r2SCANh predicts that LiMgVO₄ (Cmcm) has an electronic permittivity of 3.29.
B3LYP gives h-YInO₃ an electronic permittivity of 3.82.
PBE0 gives CdCr₂S₄ thiospinel an electronic permittivity of 7.18. Experiment gives it an electronic permittivity of 7.84 (spinel, 300 K).
RPBE predicts that orthorhombic YAlO₃ has an electronic permittivity of 4.11. In experiments on it, the electronic permittivity is 3.625 (orthorhombic distorted perovskite (Pbnm), single crystal, along b, 300 K, spectroscopic ellipsometry).
r2SCAN+rVV10 with independent particles and G0W0's gap gives chalcopyrite CdGeAs₂ (I4̄2d) (geometry: r2SCAN-rVV10) an electronic permittivity of 13.7. Measurements on CdGeAs2 (I-42d) find an electronic permittivity of 12.405 (chalcopyrite, in the basal plane).
r2SCAN+rVV10 with independent particles and HSE06's gap predicts that AlSb (geometry: r2SCAN-rVV10) has an electronic permittivity of 10.0. Experiment gives it an electronic permittivity of 10.24.
GGA-PBE predicts that Ba₂YTaO₆ (Fm3̄m) has an electronic permittivity of 4.60.
HSEsol predicts that zinc-blende BP has an electronic permittivity of 8.40. Measurements on it find an electronic permittivity of 7.8 (300 K).
GGA-PBE predicts that Mg₃(BO₃)₂ (Pnnm) has an electronic permittivity of 2.89.
B3LYP predicts that β-K₂CrO₄ has an electronic permittivity of 2.52.
PBE0 gives rock-salt KBr (Fm3̄m) an electronic permittivity of 2.39. Measurements on KBr (Fm-3m) find an electronic permittivity of 2.34.
r²SCAN predicts that wakefieldite (YVO₄) has an electronic permittivity of 3.95.
GGA-PBE gives Bi₄O₃(BO₃)₂ (P2₁/c) an electronic permittivity of 5.42.
r2SCAN+rVV10 gives rock-salt CaSe (Fm-3m) an electronic permittivity of 5.13. As measured, CaSe (Fm-3m) has an electronic permittivity of 5.1 (rock-salt).
HSEsol predicts that scheelite-type BaWO₄ has an electronic permittivity of 3.23.
r²SCAN predicts that natisite-type Li₂TiGeO₅ (geometry: r2SCAN-rVV10) has an electronic permittivity of 3.52.